## Zr2Ir [I4/mcm, #140]
r2SCAN meta-GGA results
principal component of the electric field gradient at the zirconium site: 10.7 ×10²¹ V/m²
Zr-site field-gradient asymmetry parameter: 0.83
magnitude of C_Q(Zr): 45.4 MHz
frequency of the uppermost Zr NQR line: 12.3 MHz

## Ca3PdSn3Bi2 [P-62m, #189]
r2SCAN+rVV10 results
unscreened Drude plasma frequency ħω_p: 4.31 eV
minimum unscreened ħω_p over polarizations: 3.63 eV
energy of the lowest plasmon mode: 12.90 eV
percentage of solar radiation absorbed by an opaque slab: 44 %
visible transmittance T_vis at a film thickness of 10 nm: 27 %
spectral extent of optical hyperbolicity: 0.00 eV

## ScHfGe4 [Amm2]
r2SCAN meta-GGA results
interband ε_2 at 0.5 eV: 58
interband ε_2 at 0.75 eV: 31
interband ε_2 at 1 eV: 36
interband ε_2 at 1.25 eV: 38
interband ε_2 at 1.5 eV: 33
interband ε_2 at 2 eV: 22

## MnInSn2Se5 [Cmc2_1, #36]
r2SCAN+rVV10 results
net magnetization: 0.44 μ_B/atom

## CuAl [C2/m, #12]
r2SCAN meta-GGA results
average Cu Bader charge: -1.13 e
average Al Bader charge: 1.13 e

## VF3 [P21/c]
r2SCAN+U results
shortest V–F bond length: 1.90 Å

## CrAl [Fd-3m, #227]
r2SCAN meta-GGA results
average Cr Bader charge: -0.30 e
average Al Bader charge: 0.30 e

## K2Hg3Te2 [C2/m, #12]
r2SCAN+rVV10 results
E_hull: 45 meV atom⁻¹
cohesive energy (E_coh): 1.88 eV atom⁻¹
ρ: 7.09 g/cm^3
formation energy E_f calculated with spin–orbit coupling (SOC): -0.585 eV atom⁻¹

## CuMgRhO4 [Imma]
r2SCAN+U results
spin polarization at the Fermi level: 100 %

## Ba4Y2Cu5FeO14 [Cmmm, #65]
r2SCAN+U results
electronic density of states at the Fermi level N(E_F): 0.17 per eV per atom

## C4H16Cl4CuN2O2 [C2/c]
r2SCAN+rVV10 results
effective density of states at the valence band edge at room temperature: 2.8e+20 cm^-3
ΔE to next VB (same spin): 0.00 eV
energy offset to the valence-band maximum of the other spin channel: 0.08 eV

## TbNi3Ga2 [P6/mmm]
r2SCAN meta-GGA results
real relative permittivity (n² − k²) at 633 nm: -7.7
optical dielectric constant (imaginary part, 633 nm): 23

## Na7Al3O8 [P-1]
r2SCAN meta-GGA results
average volume per atom: 12.7 Å3/atom
observed: volume = 12.83 Å³/atom (diffraction)

## InGa7As8 [F-43m, #216]
HSE06 hybrid DFT results
computed energy gap: 1.06 eV

## Hf5ZrIn6 [Immm, #71]
r2SCAN meta-GGA results
optical reflectivity R at 450 nm: 45 %
optical reflectivity R at 550 nm: 48 %
optical reflectivity R at 633 nm: 49 %
optical reflectivity R at 650 nm: 49 %

## ZnSiAs2 [R3m, #160]
r2SCAN meta-GGA results
elastic constant C11: 121 GPa
elastic constant C12: 60.3 GPa
elastic constant C13: 31.2 GPa
elastic constant C33: 138 GPa
elastic constant C44: 36.8 GPa
elastic constant C14: -8.5 GPa

## Sc2Nb3Si3 [Amm2]
r2SCAN meta-GGA results
average interband ε₂ between 800 and 2500 nm: 35

## BaAuInAl2 [I4mm, #107]
r2SCAN meta-GGA results
electronic density of states at the Fermi level N(E_F): 0.38 per eV per atom

## MgCuAu3 [C2/c, #15]
r2SCAN meta-GGA results
optical reflectivity R at 450 nm: 57 %
optical reflectivity R at 550 nm: 68 %
optical reflectivity R at 633 nm: 83 %
optical reflectivity R at 650 nm: 84 %

## KCeSiSe4 [P2_1, #4]
HSE06 hybrid DFT results
computed E_g^dir: 3.08 eV

## Cs2SrPaSe4 [P2/m, #10]
r2SCAN+rVV10 results
net magnetization: 0.00 μ_B/atom

## Y3Zr4 [P6_3/m, #176]
r2SCAN meta-GGA results
real relative permittivity (n² − k²) at 633 nm: -0.64
optical dielectric constant (imaginary part, 633 nm): 24

## Cs2RbAlH6 [Fm-3m, #225]
r2SCAN meta-GGA results
frequency of the uppermost H NQR line: 0.032 MHz

## Ba2Sr6Pd [Fm-3m, #225]
r2SCAN meta-GGA results
magnetic polarization J: 0.017 T
spin polarization at the Fermi level: -10 %

## Ca3LaTl4 [R-3m, #166]
r2SCAN meta-GGA results
Ca 3d projected DOS at the Fermi level (states/eV per Ca atom): 0.39
La 5d projected DOS at the Fermi level (states/eV per La atom): 0.86
La 4f projected DOS at the Fermi level (states/eV per La atom): 0.18
Tl 6s projected DOS at the Fermi level (states/eV per Tl atom): 0.047
Tl 6p projected DOS at the Fermi level (states/eV per Tl atom): 0.61

## Mg4ZnIn7 [P-3m1, #164]
r2SCAN meta-GGA results
shear modulus: 14.2 GPa
modulus of elasticity in tension: 38.8 GPa
Poisson's coefficient ν: 0.36
ρ: 5.76 g/cm^3
modulus of hydrostatic compression: 46.9 GPa
universal anisotropy: 0.68

## KRhTe2 [P-3m1]
r2SCAN+rVV10 results
computed E_g^dir: 1.11 eV
computed band gap with SOC: 0.35 eV

## Au6In2Si [R-3m, #166]
r2SCAN meta-GGA results
interband ε_2 at 3 eV: 9.0
interband ε_2 at 5 eV: 4.5

## Pd12Cu6Ge [R-3]
r2SCAN meta-GGA results
n(Ge 4p) per atom summed over filled states: 2.6
occupied Ge 4p band centre relative to E_F: -4.41 eV

## Sc2Pt4InSi [Amm2, #38]
r2SCAN meta-GGA results
average interband ε₂ between 800 and 2500 nm: 25

## Ti3NbSn2 [Cmmm]
r2SCAN meta-GGA results
shear modulus: 54.4 GPa
modulus of elasticity in tension: 142 GPa
Poisson's coefficient ν: 0.31
ρ: 7.14 g/cm^3
modulus of hydrostatic compression: 124 GPa
universal anisotropy: 0.92

## Pd8ZnBi2 [C2/m]
r2SCAN meta-GGA results
unscreened Drude plasma frequency ħω_p: 3.96 eV
minimum unscreened ħω_p over polarizations: 3.61 eV
plasmonic quality factor −ε_1/ε_2 at 633 nm: 0.32
percentage of solar radiation absorbed by an opaque slab: 36 %
visible transmittance T_vis at a film thickness of 10 nm: 24 %
spectral extent of optical hyperbolicity: 0.00 eV